Computed values

1. ordered GaP0.75As0.125Sb0.125 (space group Amm2): PET-MAD-S 1.6+D3(BJ) (machine-learned potential) B0 74 GPa
2. CoPtNi3 (space group R3m), (11-20) surface, 5.1 Å film: HSE electronic DOS in a window of about ±0.2 eV centered on the Fermi energy 0.227 states/eV per atom, degree of spin polarisation around EF 13.94 %, maximum local spin moment 2.274 μ_B
3. D022 vanadium trialuminide, substitutional Mn impurity at the Al site (site 2 of 2), 1 out of 27: r²SCAN lattice parameter along the a axis 3.742 angstrom, c-axis length 8.256 angstrom, average bond length at the dopant site (12 nearest neighbors) 2.719 angstrom, volumetric strain based on volume per atom 0.054 %
4. TiCo (space group P4/mmm): PET-OMat-S (machine-learned potential) average volume per atom 13 Å3/atom
5. Zr3AlC2 MAX phase (space group P6_3/mmc), substitutional Mg impurity at the Al site, 1 out of 6: r²SCAN electronic DOS in a window of about ±0.4 eV centered on the Fermi energy 0.336 states/eV per atom
6. (1 0 0)-oriented Cu7GaSi2 surface (space group I4/mmm), t_film = 7.9 Å: HSE (remark: doubtful) work function 4.7 eV
7. (1 0 1)-oriented Ta2Ge surface (space group I4/mcm), t_film = 10.0 Å: HISS (remark: doubtful: it includes the strain energy of another functional's geometry) surface energy per unit area 2.4 J/m^2
8. MgCd2SSe2 (space group Cmc21), (010) surface, 10.9 Å film: PBEsol+D3 calculated lowest direct band-gap energy E_dir 1.659 eV
9. Au6AgSn5 (space group Pm), neutral Sn vacancy (site 1 of 5), 24-atom simulation cell: MS-B86bl electronic DOS in a window of about ±0.4 eV centered on the Fermi energy 0.367 states/eV per atom
10. AuCu2InS4 (space group I-42m), neutral Cu vacancy, 32-atom cell: AM05 (remark: doubtful: the average over energy may be far from the value at the Fermi level itself, and can even change the other way) electronic DOS in a window of about ±0.4 eV centered on the Fermi energy 0.614 states/eV per atom
11. FeAl5 (space group I4/mcm), neutral Fe vacancy, Al-rich case, periodic cell with 24 atoms: PET-OMat-S (machine-learned potential) defect formation enthalpy ΔHf 0.8 eV
12. ceria (CeO2) (space group Fm-3m): r²SCAN+D4 average volume per atom 13 Å3/atom [measured: volume 13.20 Å³/atom (diffraction)]
13. Sr4Ag (space group R-3m), substitutional Au impurity at the Ag site, 1 out of 7: BEEF-vdW electronic DOS in a window of about ±0.4 eV centered on the Fermi energy 1.019 states/eV per atom
14. CeY3Rh4P4 (space group C2): r²SCAN density ρ 6.995 g/cm3, mean NN distance 2.554 angstrom, lattice parameter along the a axis 5.594 angstrom, b-axis lattice constant 14.30 angstrom, c-axis length 5.594 angstrom, lattice angle β of the conventional cell 90.20 °
15. Hf2PtSe4TeS (space group Cm): rev-vdW-DF2 average volume per atom 24 Å3/atom
16. (11-20)-oriented Zr2AlN surface (space group R-3m), t_film = 4.8 Å: HSE work function 3.4 eV